formula & space group & system & functional & remark & result & experimental value \\
\hline
β-MoSi2 & P6222 & Pb substituting for Mo, 1 in 9 & r²SCAN & - & a-axis length 4.692 angstrom; c-axis lattice parameter 6.660 angstrom; average nearest-neighbor distance at the 10-coordinate dopant site 2.805 angstrom; volume change per atom 5.922 % & - \\
iridium silicide (Ir$_{2}$Si) & Pnma, #62 & - & AM05 & - & average DOS within approximately ±0.4 eV of the Fermi level 0.495 states/eV per atom & - \\
Ga$_{3}$Al$_{3}$P$_{4}$As$_{2}$ & P3m1, #156 & neutral Al vacancy defect (site 3 of 3), 48-atom cell & r²SCAN & doubtful: the moment doesn't fit the electron count, so bands are partly filled on this k-mesh & net spin magnetisation per cell 1.222 μ_B; maximum atom-resolved spin moment 0.381 μ_B & - \\
LiLa$_{2}$O$_{3}$H & Immm, #71 & (010)-oriented surface, 3.7 Å film & HSE06 & - & surface energy per unit area 0.81 J m-2 & - \\
Y$_{6}$SiS$_{5}$ & C2/m, #12 & Bi incorporated on the Y sublattice (site 1 of 2), 1 in 18 & HSE06 & doubtful: it includes the strain energy of another functional's geometry & substitution energy 3.91 eV & - \\
BaHfAs$_{2}$O$_{8}$ & C2/m, #12 & - & HSE06 & - & conduction-band effective mass 0.48 mₑ & - \\
reidite (ZrSiO$_{4}$) & - & Au incorporated on the Zr sublattice, 12.5% Au & HSE06 & - & calculated max. energy gap near E$_{F}$ 3.038 eV; calculated energy gap between occupied and unoccupied states 1.437 eV; net spin magnetisation per cell 1 μ_B; maximum atom-resolved spin moment 0.416 μ_B & undoped ZrSiO4 (phase not stated): band gap = 6.5 eV \\
hashemite (BaCrO$_{4}$) & - & (100)-oriented surface, 4.5 Å film & HSEsol & - & calculated energy gap 4.54 eV & bulk BaCrO4 (Pnma): band gap = 2.63 eV (powder, UV-visible diffuse reflectance) \\
Co3Cu & - & (11-20) film, about 7 Å thick ({110} on the underlying cubic axes), with Ag for the outermost Cu & HSE06 & - & calculated energy gap 0.00 eV & - \\
K2CuVSe4 & Fddd & (100) surface, 4.2 Å film & r²SCAN+rVV10 & - & IP 4.17 eV & - \\
Ta5NbAs3P3 & P3m1 & neutral O interstitial, 36-atom cell & r²SCAN+D3(BJ) & - & average DOS within approximately ±0.4 eV of the Fermi level 0.155 states/eV per atom & - \\
strontium tantalum oxide (SrTa$_{2}$O$_{6}$) & P$\bar{3}$1m, #162 & - & vdW-DF3-opt1 & - & mean atomic volume 14.2 Å3/atom & SrTa2O6 (Pnma): volume = 13.12 Å³/atom (diffraction) \\
indium lead oxide (In$_{15}$PbO$_{24}$) & R$\bar{3}$, #148 & - & HSE06 & - & calculated max. energy gap near E$_{F}$ 1.842 eV; calculated energy gap between occupied and unoccupied states 0.000 eV & - \\
intermetallic Ag$_{2}$In$_{3}$ & C2/m, #12 & - & MACE-MPA-0 (machine-learned potential) & - & incompressibility 48 GPa & - \\
LaScBi2O6 & R3, rhombohedral & - & HSE06 & - & a-axis length 6.061 angstrom; c-axis lattice parameter 15.10 angstrom & - \\
MgCd4Hg3S8 & P3m1 & Sb substituting for Hg (site 3 of 3), 1 in 9 & SevenNet-l3i5 (machine-learned potential) & - & substitution energy 0.69 eV & - \\
intermetallic CoAg$_{3}$Al$_{4}$ & C222, #21 & - & LDA & - & average DOS within approximately ±0.4 eV of the Fermi level 0.380 states/eV per atom & - \\
hafnium titanium selenide (Hf$_{2}$TiSe$_{6}$) & P$\bar{3}$1m, #162 & - & HSE06+D3 & - & mean atomic volume 24.4 Å3/atom & - \\
Hf$_{3}$Pd$_{2}$NiGaAl$_{2}$ & Amm2, #38 & (010)-oriented surface, 12.2 Å film & PBEsol & - & surface energy per unit area 2.21 J m-2 & - \\
tantalum titanium silicide (TaTiSi$_{2}$) & R$\bar{3}$m, #166 & (11$\bar{2}$0)-oriented surface, 5.4 Å film & PBEsol & - & average DOS within approximately ±0.2 eV of the Fermi level 0.932 states/eV per atom & - \\
PbSbO$_{2}$I & Cmcm, #63 & (100)-oriented surface, 8.6 Å film & HSE06 & - & IP 6.38 eV & - \\
lead sulfide (PbS) & P6$_{3}$/mmc, #194 & - & MACE-MPA-0 (machine-learned potential) & - & incompressibility 48 GPa & PbS (galena, Fm-3m): bulk modulus = 59.3 GPa (single crystal, 298 K, from single-crystal elastic constants) \\
Ge$_{3}$Si & P2$_{1}$/m, #11 & Al incorporated on the Ge sublattice (site 1 of 3), 1 in 48 & r²SCAN & - & a-axis length 6.532 angstrom; b-axis lattice constant 3.951 angstrom; c-axis lattice parameter 6.841 angstrom; average nearest-neighbor distance at the 4-coordinate dopant site 2.443 angstrom; volume change per atom 0.144 % & - \\
NbNi2Si2 & I4/mmm & - & HSE06 & - & average DOS within approximately ±0.4 eV of the Fermi level 0.330 states/eV per atom & - \\